Calculated properties

## F6Na3Sc (space group Ia-3, No. 206)
r²SCAN+rVV10 results
average volume per atom: 13.6 Å3/atom
experiment: F6Na3Sc (P21/c): volume = 13.20 Å³/atom (diffraction)

## AlHfW8 (space group C2/m, No. 12)
r2SCAN results
average volume per atom: 16.2 Å3/atom

## BePtBr6 (space group P-1)
r2SCAN results
average volume per atom: 30.2 Å3/atom

## Ca3MnN3 (space group P6_3/m, No. 176)
r2SCAN results
average volume per atom: 15.9 Å3/atom

## CaMg3Rh7P6 (space group R-3m)
r2SCAN results
average volume per atom: 14.6 Å3/atom

## RuGaAl (space group Fdd2)
HSE06 results
average volume per atom: 13.7 Å3/atom

## ordered BiTeO3I0.5Br0.5 (space group P2_1/c, No. 14)
HSE06 results
average volume per atom: 21.8 Å3/atom

## ordered SiSe1.5S0.5 (space group C2, No. 5)
r²SCAN+rVV10 results
average volume per atom: 24.6 Å3/atom

## AlCaN3Sn (space group Pmn2_1, No. 31)
HSE06 results
average volume per atom: 14.1 Å3/atom

## AsIr3NiSi3 (space group R3, No. 146), spin-restricted
r2SCAN results
average volume per atom: 13.6 Å3/atom

## ordered Cd0.5Zn0.5SiAs2 (space group I-4, No. 82)
r2SCAN results
average volume per atom: 22.7 Å3/atom

## Cd5Ga5N8Zr16 (space group R3m, No. 160)
r2SCAN results
average volume per atom: 16.9 Å3/atom

## ordered CsIn0.5Al0.5O2 (space group C222_1, No. 20)
HSE06 results
average volume per atom: 19.3 Å3/atom

## As4Si6V5 (space group Cmm2, No. 35)
r2SCAN results
average volume per atom: 14.1 Å3/atom

## CsGa5S6Se3Te3Zn4 (space group P1, No. 1)
r²SCAN+rVV10 results
average volume per atom: 24.7 Å3/atom

## Fe2Ga (space group Pnma)
r2SCAN results
average volume per atom: 12.5 Å3/atom